Simulation summary

With hybrid DFT (HSE06), we obtain for palmierite-type strontium orthovanadate ((0001) in-plane biaxial strain of -1.5%) a lattice constant a of 5.558 Å, a lattice constant c of 20.26 Å, a density of 4.529 g/cm³, a mean distance to the nearest neighbour of 1.878 Å, a shortest distance from Sr to its first shell of neighbours of 2.430 Å and a longest distance from Sr to its first shell of neighbours of 2.842 Å. When unstrained Sr3V2O8 (R-3m) is measured, a = 5.619, c = 20.105 Å (powder, 295 K, combined X-ray and neutron Rietveld refinement).
With HSE06+D3, we obtain for triclinic C16H4F6P2Se2 (space group P-1) a lattice constant a of 3.999 Å, a lattice constant b of 6.214 Å, a lattice constant c of 16.23 Å, a density of 2.225 g/cm³, a mean distance to the nearest neighbour of 1.347 Å and a shortest distance from C to its first shell of neighbours of 1.080 Å.
With r2SCAN+rVV10, we obtain for trigonal MoTe4V (space group P-3m1) a lattice constant a of 3.577 Å, a lattice constant c of 28.19 Å, a density of 6.989 g/cm³, a mean distance to the nearest neighbour of 2.717 Å, a shortest distance from Mo to its first shell of neighbours of 2.730 Å and a longest distance from Mo to its first shell of neighbours of 2.730 Å.
Calculations on tetragonal Ca2Cu6P5 (space group I4/mmm) ((001) in-plane biaxial strain of -2.4%) with DFT (r2SCAN) yield a lattice constant a of 3.895 Å, a lattice constant c of 25.00 Å, a density of 5.396 g/cm³, a mean distance to the nearest neighbour of 2.418 Å, a shortest distance from P to its first shell of neighbours of 2.255 Å and a longest distance from P to its first shell of neighbours of 2.368 Å. Experiment gives unstrained Ca2Cu6P5 (I4/mmm) a = 4.015, c = 24.657 Å.
Calculations on triclinic AlAs4BGa6N4 (space group P1) ((001) in-plane biaxial strain of +1.5%) with DFT (r2SCAN) yield a lattice constant a of 6.815 Å, a lattice constant b of 6.878 Å, a lattice constant c of 7.019 Å, a density of 5.307 g/cm³, a mean distance to the nearest neighbour of 1.988 Å and a shortest distance from Al to its first shell of neighbours of 1.864 Å.
Calculations on tetragonal barium zirconium selenide (space group I4/mcm) with DFT (r2SCAN) yield a lattice constant a of 7.269 Å, a lattice constant c of 10.78 Å, a density of 5.431 g/cm³ and a mean distance to the nearest neighbour of 2.791 Å.
Calculations on trigonal As2Sn2Te5 (space group P-3m1) ((0001) in-plane biaxial strain of -0.5%) with r2SCAN+rVV10 yield a lattice constant a of 4.212 Å, a lattice constant c of 17.35 Å, a density of 6.385 g/cm³, a mean distance to the nearest neighbour of 2.975 Å, a shortest distance from As to its first shell of neighbours of 2.846 Å and a longest distance from As to its first shell of neighbours of 3.039 Å.
Calculations on monoclinic C8H7SbTe2 (space group P21) ((001) in-plane biaxial strain of -0.5%) with r2SCAN+D3(BJ) yield a lattice constant a of 3.776 Å, a lattice constant b of 11.19 Å, a lattice constant c of 11.92 Å, a density of 3.191 g/cm³, a mean distance to the nearest neighbour of 1.313 Å and a shortest distance from Sb to its first shell of neighbours of 1.777 Å.
Calculations on In4GaAs4Bi (space group R3m) with DFT (r2SCAN) yield a lattice constant a of 4.355 Å, a lattice constant c of 53.28 Å, a density of 5.908 g/cm³ and a mean distance to the nearest neighbour of 2.616 Å.
With DFT (PBEsol), we obtain for inverse spinel magnesium orthotitanate (space group Imma) a lattice constant a of 5.928 Å, a lattice constant b of 5.960 Å, a lattice constant c of 8.472 Å, a density of 3.560 g/cm³, a mean distance to the nearest neighbour of 1.968 Å and a shortest distance from Mg to its first shell of neighbours of 1.959 Å. As measured, Mg2TiO4 (spinel, Fd-3m) has a density of 3.53 g/cm³ (X-ray density).
With DFT (r2SCAN), we obtain for monoclinic Au2Pd (space group C2/m) a lattice constant a of 8.933 Å, a lattice constant b of 4.072 Å, a lattice constant c of 5.747 Å, a density of 16.63 g/cm³, a mean distance to the nearest neighbour of 2.836 Å and a β of the conventional cell of 107.1 °.
Calculations on cubic AlCrNi2 (space group Fm-3m) with DFT (r2SCAN) yield a lattice constant a of 5.773 Å, a density of 6.780 g/cm³ and a mean distance to the nearest neighbour of 2.500 Å.